{"formula": "BaLaTeS", "sg": "C2/m", "xc": "PET-OMAD-S (machine-learned potential)", "bulk modulus B_0 [GPa]": 49}
{"formula": "CsRbBr₂F₂", "sg": "I4mm", "xc": "HSE", "remark": "without LO-TO splitting", "highest Γ-point phonon frequency [cm-1]": 288}
{"formula": "Gd₃ScS", "sg": "Pm3̄m", "xc": "TM", "total magnetic moment per atom [μB/atom]": 4.65}
{"formula": "InGaS₂", "sg": "C2/c", "xc": "MACE-MPA-0 (machine-learned potential)", "remark": "without LO-TO splitting", "highest Γ-point phonon frequency [cm-1]": 338}
{"formula": "triclinic CaGe₂O₅", "xc": "r2SCAN+D3(BJ)-ATM", "volume [Å^3/atom]": 11.3, "observed": "volume = 11.35 Å³/atom (diffraction)"}
{"formula": "NbPt₂", "sg": "Immm", "case": "under uniaxial strain of +3% in the [010] direction, other dimensions fixed", "xc": "GGA-PBEsol", "min. optical phonon freq. at Γ (imag. as negative) [cm-1]": 96.15}
{"formula": "MgHfN₂", "sg": "R3̄m", "case": "under an applied pressure of 2.5 GPa", "xc": "r²SCAN", "min. optical phonon freq. at Γ (imag. as negative) [cm-1]": 168.6}
{"formula": "SrWO₄", "sg": "I4₁/a", "case": "using the BaWO₄ cell parameters", "xc": "DD-r2SCANH+SOC", "computed smallest direct gap [eV]": 7.839}
{"formula": "Rh₃PdGa₂", "sg": "P2/m", "xc": "PBEsol+DMFT", "computed band gap [eV]": 0.00}
{"formula": "Cs3KAu2AsP", "sg": "Pm", "xc": "GGA-PBEsol", "remark": "without LO-TO splitting", "highest Γ-point phonon frequency [cm-1]": 296}
{"formula": "CrMo₂Ir₆Zn₃", "sg": "Cmmm", "xc": "SevenNet-l3i5 (machine-learned potential)", "remark": "without LO-TO splitting", "highest Γ-point phonon frequency [cm-1]": 298}
{"formula": "NiAl₅", "sg": "C2/m", "xc": "r²SCAN", "computed band gap [eV]": 0.00}